Computed values

Ba1 N1 Na1 Nb1 O5 Ta1 in P4mm, no. 99 was studied in r²SCAN+rVV10, where its shear modulus G equals 75 GPa and its Young's modulus E equals 193 GPa.
ScTiN2 in P4/mmm was studied in r2SCAN, where its density equals 4.85 g/cm³, its energy relative to competing phases equals 37 meV atom⁻¹, its E$_{coh}$ per atom equals 6.60 eV/atom and its DOS at E$_F$ equals 0.28 per eV per atom.
Within r2SCAN, Al1 Cu5 Si1 in Cm, no. 8 is found to have a density of 7.44 g/cm³, an energy relative to competing phases of 28 meV atom⁻¹, an E$_{coh}$ per atom of 4.08 eV/atom and a DOS at E$_F$ of 0.22 per eV per atom.
Within r2SCAN, Sc4 Si7 in Fmm2, no. 42 is found to have a bandwidth of hyperbolic dispersion of 0.00 eV, a chroma C* of 2, a L* value of 81, a colour coordinate a* of 0.00, a CIELAB yellow-blue coordinate b* of 2 and a smallest principal value of ħω_p of 2.28 eV.
Ge3As2Te3 in R3m was studied in HSE06, where its calculated electronic band gap equals 0.2 eV.
Within r²SCAN+rVV10, Al1 Dy4 Mg1 O12 Sc1 Zr1 in P-1, no. 2 is found to have a mean atomic volume of 12 Å³/atom.
Within r2SCAN, Mg2 O4 Ru1 in Fd-3m, no. 227 (temperature: 300) is found to have a c-axis phonon thermal conductivity κ$_{ph}$ at T = 300 K (Boltzmann transport equation, r²SCAN meta-GGA) of 9.84 W m-1 K-1 and a lattice thermal conductivity enhancement on isotopic purification at 300 K (r2SCAN) of 1.9 %.
Within r2SCAN, Co4 Ge1 Mn2 Si1 in Amm2, no. 38 is found to have a formation energy of -0.3 eV/atom.
Bi5 Na3 Ni1 Sr1 in P2$_1$/m, no. 11 was studied in r²SCAN, for the best-conducting or the mean polarisation (remark: above a zero of ε1 at 3.77 eV that is too damped to count), where its ħω_p of the lowest plasmon (most conductive polarisation or polarisation average) equals 12.45 eV.
Within r2SCAN, Pd16 Se7 in I-43m, no. 217 is found to have a formation energy of -0.2 eV/atom.
Within r²SCAN+U, Ba3WO6 in P-1 is found to have a formation energy of -2.9 eV/atom.
Within r²SCAN with independent particles and HSE06's gap, at long wavelengths, defect chalcopyrite ZnAl$_2$Te$_4$ (gap: HSE06, wavelength: 193, thickness: 500) is found to have an independent-particle refractive index in the long-wavelength limit of 2.68 and an independent-particle birefringence Δn in the long-wavelength limit of 0.004.
scheelite-type LuVO$_4$ was studied in r²SCAN+U, where its mean atomic volume equals 11 Å³/atom. Measurements on LuVO4 (I41/amd) find a volume of 12.80 Å³/atom (298 K, diffraction).
Within HSE06, F8 H14 Mg11 N2 O20 Zn1 in P1, no. 1 is found to have a calculated electronic band gap of 4.4 eV.
O8 W2 Zr1 in C2/c, no. 15 (wavelength: 193, thickness: 1200, diameter: 40, bias: 3, gap: HSE06, bands: semilocal) was studied in a photodiode's simulation (drift-diffusion, with HSE06's gap and AMSET on r²SCAN's bands), where its photodiode f$_{3dB}$ equals 2.41 GHz, its QE (λ = 193 nm) equals 100 %, its η × f$_{3dB}$ equals 2.41 GHz and its J$_{sat}$ equals 361.9 A/cm².
Within r²SCAN+rVV10, half-Heusler HfOsTe is found to have a net spin moment of 0.0 μ_B/atom.
S2 Sc2 Se2 Te3 Y2 in P-1, no. 2 (temperature: 300) was studied in r2SCAN, where its κ$_L$ (avg., isotopically pure, 300 K, r2SCAN-BTE) equals 2.01 W m-1 K-1, its r2SCAN BTE 4ph share of heat-carrying phonon scattering at T = 300 K equals 11.1 %, its κ-weighted median phonon MFP (r2SCAN, BTE, 300 K) equals 11.3 nm, its κ$_{ph}$,a (300 K, r2SCAN BTE) equals 2.46 W m-1 K-1 and its phonon thermal conductivity along b at 300 K from r²SCAN Boltzmann transport calculations equals 2.36 W m-1 K-1.
Hf3 Se5 Te1 in P31m, no. 157 was studied in r²SCAN+rVV10, where its m$_h$* along the heaviest direction equals 2.01 m_e, its splitting between the top two valence bands at the VBM equals 0.00 eV, its smallest energy separation to the next band among states near the valence band maximum equals 0.00 eV and its abs(E$_v$↑ − E$_v$↓) equals 0.00 eV.
a tetragonal Ruddlesden–Popper La$_4$Ni$_3$O$_{10}$(101) slab was studied in r2SCAN, where its surface energy per unit area equals 1.4 J/m^2.
Within r2SCAN, B12 Ge3 Sn1 in Ima2, no. 46 is found to have a calculated E$_g$^dir of 1.67 eV and a calculated band gap including spin-orbit coupling of 1.63 eV.
Within r2SCAN, Ga1 O4 V1 in R3c, no. 161 is found to have a shear modulus G of 22 GPa and a Young's modulus E of 58 GPa.
Sc1 Se1 in P6$_3$/mmc, no. 194 was studied in PBEsol, where its net spin moment equals 0.0 μ_B/atom.
O2 Si1 in R-3c, no. 167 was studied in r2SCAN, where its highest zone-centre vibrational wavenumber excluding the longitudinal-optical (LO) shift equals 1190 cm^-1, its strongest IR line intensity at 770–1250 cm⁻¹ normalized to the sum over the entire spectrum equals 26 %, its I$_{IR}$ of the most intense line in the range 770–1250 cm⁻¹ equals 713 km/mol per formula unit, its volume-normalized sum of IR mode intensities from 770 to 1250 cm⁻¹ equals 64.02 km/mol per Å³ and its wavenumber of the most intense infrared band in the 770–1250 cm⁻¹ region equals 1055 cm^-1. Measurements on O2 Si1 (P42/mnm) find a highest zone-centre phonon of 966.2 cm⁻¹ (Raman).
Within HSE06, As4 F1 O8 Ta1 in P4mm, no. 99 (remark: without LO-TO splitting) is found to have a highest-frequency Γ mode without LO–TO splitting of 990 cm^-1.
Within r2SCAN, a S1 Sb2 Sc3(10-13) slab in P-3m1, no. 164 is found to have a WF of 3.6 eV.
Within HSE06, K1 Mg4 S6 Y1 in R-3m, no. 166 is found to have a formation energy of -1.7 eV/atom.
Within r2SCAN, N6 Re2 W1 Zr1 in Cmcm, no. 63 is found to have a net spin moment of 0.0 μ_B/atom.
Within r2SCAN, N1 Si1 Ti2 in P6$_3$/mmc, no. 194 is found to have a net spin moment of 0.0 μ_B/atom.
Al2 Mo1 O6 Sc1 in P-3m1, no. 164 was studied in r²SCAN+U, where its max. atomic moment equals 1.80 μ_B, its magnetic polarization J equals 0.00 T and its lowest energy among non-FM spin configurations, referenced to FM equals -72 meV per magnetic atom.
Within r²SCAN+U, Sr6PbFe4O10Br4Cl2 in Pmm2 is found to have a mean atomic volume of 19 Å³/atom.
Within Boltzmann equation in the hybrid HSE06, cubic double perovskite Sr$_2$AlTaO$_6$ (temperature: 300, grain: 20) is found to have an average lattice thermal conductivity at 300 K from the Boltzmann transport equation (HSE06) of 8.41 W m-1 K-1, a lattice thermal conductivity along the least conductive direction at 300 K (BTE, HSE06) of 8.41 W m-1 K-1, a lattice thermal conductivity anisotropy ratio κ$_{max}$/κ$_{min}$ at 300 K (BTE, HSE06) of 1.00, an average phonon linewidth-to-frequency ratio at 300 K from the Boltzmann transport equation with HSE06 of 2.01 %, a ratio of coherences' conductivity κ$_C$ to total lattice thermal conductivity at 300 K (Boltzmann equation, HSE06) of 8.03 % and a directionally averaged HSE06 κ$_L$ at 300 K with 20 nm grains of 5.5 W m-1 K-1.
Within HSE06, GaAlTeO6 in P-421m is found to have a net spin moment of 0.0 μ_B/atom.